Calculated properties

compound & symmetry & theory & bulk modulus [GPa] & expt. \\
\hline
ZnAl$_2$As$_2$Te & Pmn2$_1$ & DFT (r2SCAN) & 66 & - \\
CuCoVO$_4$(OH) & P2$_1$2$_1$2$_1$ & DFT (r2SCAN) & 82 & - \\
ScHf3N4 & Pm-3m & DFT (r2SCAN) & 268 & - \\
MgGe$_3$Se$_6$ & R3 & r2SCAN+rVV10 & 34 & - \\
α-aluminum hydride & - & DFT (r2SCAN) & 38 & bulk modulus = 45.3 GPa (powder, synchrotron X-ray diffraction in a diamond anvil cell to about 50 GPa) \\
Na2CuTiO4 & C2/m & r2SCAN+U & 113 & - \\
In2Ga3O6N & Pmma & DFT (r2SCAN) & 191 & - \\
Na$_3$Mn$_6$Ga$_2$As$_6$Te$_2$ & P$\bar{3}$m1 & DFT (r2SCAN) & 30 & - \\
AgGa$_2$Si$_2$As$_5$ & P2$_1$ & DFT (r2SCAN) & 73 & - \\
W$_3$O$_8$ & P2$_1$ & r2SCAN+U & 109 & - \\
AlTaO4 & Cmmm & DFT (r2SCAN) & 238 & - \\
ReFeB & Pnma & DFT (r2SCAN) & 291 & - \\